We ran DFT (PBEsol) on FrRb2Ag3Sb2 (space group R-3m) and found that its calculated minimum direct energy gap is 1.212 eV. We ran MACE-MPA-0 (machine-learned potential) on Pb₂Sn₂HgS₅ (space group Cm, monoclinic) ((010) in-plane biaxial strain of +1.5%, no out-of-plane cell relaxation) and found that its E_strain is 3.084 meV per atom and its mean biaxial stress (tension positive) is 1.189 GPa. When Zr₃SiS (space group Cmcm, orthorhombic) is calculated with HSE12, the volume per atom is 19.1 Å³ per atom. Measurements on CuO (monoclinic (tenorite), C2/c) find a highest zone-centre phonon of 625 cm⁻¹ (powder, 300 K, Raman spectroscopy). When zinc-blende cupric oxide is calculated with r2SCAN meta-GGA (remark: without LO-TO splitting), the highest-frequency Γ mode without LO–TO splitting is 319 1/cm. We ran SevenNet-0 (machine-learned potential) on Ag₃SeF₂ (space group Immm, orthorhombic) (remark: doubtful: it relaxed to a cell whose proportions differ from the given one's by over 8%) and found that its K_0 is 51 GPa. When SrCaAu₂Zn (space group Imm2, orthorhombic) (-1% strain applied along the [001] axis) is calculated with r2SCAN meta-GGA, the maximum first-shell Sr–neighbour separation r_max is 3.938 Å and the average transverse strain is 0.277 %. We ran r2SCAN meta-GGA on TaMoAs₂ (space group Imm2, orthorhombic) ((100) biaxial strain, ε = +1%) and found that its electron-phonon coupling constant λ is 0.306 and its electron mean free path at 300 K is 7.592 nm. We ran PET-MAD-S 1.6+D3(BJ) (machine-learned potential) on CdThBr6 (space group C2/m) and found that its volume per atom is 33.6 Å³ per atom. We ran PBEsol+U on YPdSn (space group P-62m) and found that its near-Fermi-level density of states (DOS, window half-width ≈ 0.2 eV) is 0.358 states/eV per atom. When Ag₅AuIn₂ (space group I4/mmm, tetragonal) is calculated with OFR2, the near-Fermi-level density of states (DOS, window half-width ≈ 0.2 eV) is 0.309 states/eV per atom. When PbSi₅C₆ (space group P31m, trigonal) is calculated with PET-MAD-S 1.6 (machine-learned potential), the lowest zone-center optical phonon frequency (negative if imaginary) is 160.0 1/cm, the lattice thermal conductivity at 300 K, averaged over x, y and z is 92.20 W/(m K), the lattice contribution to the thermal conductivity normal to the c axis at 300 K is 90.80 W/(m K), the lattice thermal conductivity κ_L along c at 300 K is 95.00 W/(m K) and the isotopically pure lattice thermal conductivity κ_pure at 300 K, averaged over x, y and z is 96.48 W/(m K). When Sr₂TaNO₃ (space group Cmcm, orthorhombic) ((010) biaxial strain, ε = -1.2%) is calculated with DFT (PBEsol), the lowest zone-center optical phonon frequency (negative if imaginary) is -75.77 1/cm. We ran PET-OMat-S+D3(BJ) (machine-learned potential) on Al3P2As (space group P-4m2) and found that its elastic tensor component C44 is 57.64 GPa, its polycrystalline Poisson's ratio ν (Hill average) is 0.276, its empirical Vickers hardness estimate is 6.622 GPa, its longitudinal sound speed in the polycrystalline material is 7.036 km s⁻¹, its polycrystalline shear wave velocity is 3.914 km s⁻¹ and its elastic Debye temperature θ_D is 469.9 K. We ran r2SCAN meta-GGA on Mg5CdS2Se4 (space group P1) and found that its lowest zone-center optical phonon frequency (negative if imaginary) is 53.57 1/cm. When In3BP4 (space group R3m) (on the lattice of Ga3BP4) is calculated with PET-MAD-S 1.6 (machine-learned potential), the lowest zone-center optical phonon frequency (negative if imaginary) is -42.20 1/cm. As measured, NaYS2 (R-3m) has a band gap of 4.01 eV (doped, band edge in photoluminescence excitation). We ran OFR2 on sodium yttrium sulfide (space group I4₁/amd, tetragonal) and found that its calculated band-gap energy is 2.17 eV.